First-principles data

Crystal & Symmetry & Case & Functional & Remark & Refractive index & Refractive index anisotropy (Δn) & expt. \\
\hline
CdCl2-type NiCl2 & R-3m & - & B3LYP & it relaxed far from the starting structure; of the electrons alone, at long wavelengths & 1.62 & 0.375 & - \\
monoclinic Bi$_4$O$_3$(BO$_3$)$_2$ & P2$_1$/c & - & r2SCAN0 & of the electrons alone, at long wavelengths & 2.12 & 0.0424 & - \\
jacobsite (MnFe$_2$O$_4$) & - & - & PBE+U & of the electrons alone, at long wavelengths & 2.53 & 0.000 & refractive index 2.3 (jacobsite, at 589 nm) \\
Pb5(PO4)3Cl & P63/m & on the r2SCAN+rVV10 structure & r2SCAN meta-GGA & of the electrons alone, at long wavelengths & 2.04 & 0.00206 & refractive index 2.05 (pyromorphite, single crystal, at 589 nm), size of the birefringence 0.012 (pyromorphite, at 589 nm) \\
rhombohedral perovskite PrAlO$_3$ & - & - & r2SCANh & of the electrons alone, at long wavelengths & 2.03 & 0.0203 & - \\
B1 RbBr & - & - & r2SCAN+rVV10 & of the electrons alone, at long wavelengths & 1.57 & 0.000 & refractive index 1.553 (powder, at 589 nm, grain immersion in white light) \\
geikielite (MgTiO$_3$) & - & - & revPBE+D3 & of the electrons alone, at long wavelengths & 2.17 & 0.299 & refractive index 2.19 (geikielite (hexagonal), mean index) \\
orthorhombic ErFeO$_3$ & Pnma & geometry optimized at the r²SCAN+U level & HSE06 hybrid DFT & on the structure from r²SCAN+U, of the electrons alone, at long wavelengths & 2.22 & 0.0576 & - \\